Computed values

crystal & space group & case & functional & result & measured \\
\hline
Ru$_{2}$CaGeP & No. 107 & - & HISS+SOC & mean density of states in a window of roughly ±0.2 eV centred on E$_{F}$ 0.330 states/eV per atom & - \\
In & No. 139 & uniaxially strained by -2% along [001] & DFT (LDA) & mean density of states in a window of roughly ±0.2 eV centred on E$_{F}$ 0.447 states/eV per atom; mean carrier speed at the Fermi energy 14.65 10⁵ m/s; polarization-averaged intraband plasma energy 10.43 eV; Drude ħω_p (ab-plane component) 10.37 eV; Drude ħω_p (c-axis component) 10.54 eV; product of resistivity and electron mean free path, averaged over directions 7.169 10⁻¹⁶ Ω m² & unstrained In (I4/mmm): plasma energy 10.9 eV (unrestricted Drude plus two-Lorentz fit) \\